DFT results

Ti4AlSiC2 (P-6m2) was studied in LDA, where its formation energy per atom equals -0.84 eV per atom.
CoGaGe (Pnma) (under biaxial strain of -2.25% in the (001) plane) was studied in GGA-PBEsol, where its electronic density of states near the Fermi level (within about 0.4 eV) equals 0.580 states/eV per atom, its E(ε) − E(0) equals 8.810 meV atom⁻¹ and its average in-plane stress (tensile positive) equals -4.684 GPa.
iron trigallide (P42/mnm) (+6.75% shear deformation between [100] and [001]) was studied in GLLB-SC, where its calculated Eg (direct) equals 1.049 eV.
Within LDA, Sr2Ag2PtO2Se2 (I4/mmm) is found to have an electronic density of states near the Fermi level (within about 0.2 eV) of 0.418 states/eV per atom.
Within TASK, chalcopyrite magnesium germanium arsenide (under biaxial strain of -1.2% in the (100) plane) is found to have a calculated Eg (direct) of 1.995 eV.
NbSiSe (P4/nmm) (+1.6% (001) biaxial strain, out-of-plane dimension fixed) was studied in HSE06+D3(BJ), where its calculated band-gap energy equals 0.00 eV.
Within MS-B86bl, CdPbSeTe (P4/nmm) (under 1 GPa) is found to have a photon energy at which the absorption coefficient reaches 10 μm⁻¹ of 1.304 eV, an optical constant n at 193 nm of 1.280 and an extinction coefficient k at 193 nm of 1.700.
When YVO4 (I41/amd) is measured, the volume is 13.28 Å³/atom (diffraction). YVO4 (I41/amd) was studied in r²SCAN, where its average volume per atom equals 13.3 Å^3/atom.
In the lab, BiTaO4 (P-1) shows a band gap of 2.77 eV (powder, UV-visible diffuse reflectance). Within mBJ, bismuth tantalate (I41/amd) is found to have a calculated Eg (direct) of 4.443 eV.
La4SbAs2Te (P2/m) was studied in HSE, where its Debye temperature from elastic constants equals 259.2 K.
Within r2SCAN-L, CoNi4 (R-3m) (uniaxial strain ∥ [0001]: +1.2%) is found to have an electronic density of states near the Fermi level (within about 0.2 eV) of 1.216 states/eV per atom, a near-EF spin polarization of -74.69 % and a maximum spin magnetic moment on a single atom of 1.740 μ_B.
Within HSE, Cu4TeSeS6 (P1) is found to have a photon energy at which the absorption coefficient reaches 10 μm⁻¹ of 2.013 eV, a reflectance R at λ = 589 nm of 37.87 %, an optical constant n at 589 nm of 4.089, an extinction coefficient k at 589 nm of 0.654, an optical constant n at 193 nm of 2.410 and an extinction coefficient k at 193 nm of 1.452.